PET-OMat-S+D3(BJ) (machine-learned potential) predicts that GaInSeTe (P-6m2) (remark: without LO-TO splitting) has a highest phonon wavenumber at q = 0 (without LO–TO splitting) of 271 1/cm.
PET-OMAD-S+D3(BJ) (machine-learned potential) predicts that Mg7CaGe4 (P-43m) (remark: without LO-TO splitting) has a highest phonon wavenumber at q = 0 (without LO–TO splitting) of 312 1/cm.
PBE predicts that YPtSb (F-43m) (+1% biaxial strain in the (001) plane) (remark: without LO-TO splitting) has a highest phonon wavenumber at q = 0 (without LO–TO splitting) of 175 1/cm.
PBE gives GaP (in the InP lattice) (remark: without LO-TO splitting) a highest phonon wavenumber at q = 0 (without LO–TO splitting) of 251 1/cm. Experiment gives unstrained GaP (zincblende, F-43m) a highest zone-centre phonon of 365 cm⁻¹ (quoted experimental phonon frequency).
GFN1-xTB (tight binding) predicts that wurtzite GaAs (P63mc) (-1% biaxial strain in the (10-10) plane) (remark: without LO-TO splitting) has a highest phonon wavenumber at q = 0 (without LO–TO splitting) of 222 1/cm. As measured, GaAs (P63mc) has a highest zone-centre phonon of 267 cm⁻¹ (nanostructure, Raman scattering at room temperature).
PBEsol gives K2NiF4-type Ca2SiO4 (I4/mmm) (remark: without LO-TO splitting) a highest phonon wavenumber at q = 0 (without LO–TO splitting) of 743 1/cm.
PBE+D3(BJ) gives w-BN (P63mc) (+1.5% biaxial strain in the (0001) plane, other dimensions held) (remark: without LO-TO splitting) a highest phonon wavenumber at q = 0 (without LO–TO splitting) of 1102 1/cm. In the lab, unstrained BN (hexagonal, AA' stacking, P63/mmc) shows a highest zone-centre phonon of 1366 cm⁻¹ (Raman spectroscopy).
MACE-MPA-0 (machine-learned potential) predicts that Al2BiScO6 (P4/mmm) (remark: without LO-TO splitting) has a highest phonon wavenumber at q = 0 (without LO–TO splitting) of 765 1/cm.
PBEsol gives InNi3 (Pm-3m) (remark: without LO-TO splitting) a highest phonon wavenumber at q = 0 (without LO–TO splitting) of 257 1/cm.
EAM (force field) predicts that Ni3Pt2Co3 (Pm) (remark: without LO-TO splitting) has a highest phonon wavenumber at q = 0 (without LO–TO splitting) of 298 1/cm.
MACE-MPA-0 (machine-learned potential) gives Sn2Si3Ge5 (I-4m2) (remark: without LO-TO splitting) a highest phonon wavenumber at q = 0 (without LO–TO splitting) of 300 1/cm.
rigid-ion Morse (force field) predicts that CoZnSiO4 (Imma) (remark: without LO-TO splitting) has a highest phonon wavenumber at q = 0 (without LO–TO splitting) of 893 1/cm.
PET-OMat-S (machine-learned potential) predicts that AgNd2LiP4 (P-4m2) (remark: without LO-TO splitting) has a highest phonon wavenumber at q = 0 (without LO–TO splitting) of 398 1/cm.
PBE gives rutile ZnF2 ((001) plane strained biaxially by +1.6%) (remark: without LO-TO splitting) a highest phonon wavenumber at q = 0 (without LO–TO splitting) of 467 1/cm. In experiments on unstrained ZnF2 (P42/mnm), the highest zone-centre phonon is 522 cm⁻¹ (polarized Raman scattering at room temperature).
SevenNet-0 (machine-learned potential) gives TaScBa2O6 (P4/mmm) (remark: without LO-TO splitting) a highest phonon wavenumber at q = 0 (without LO–TO splitting) of 709 1/cm.
Stillinger-Weber (force field) gives zinc blende ZnS (F-43m) ((001) plane strained biaxially by +1%) (remark: without LO-TO splitting) a highest phonon wavenumber at q = 0 (without LO–TO splitting) of 471 1/cm. Experimentally, unstrained ZnS (F-43m) has a highest zone-centre phonon of 278 cm⁻¹ (at 16 K, by Raman scattering).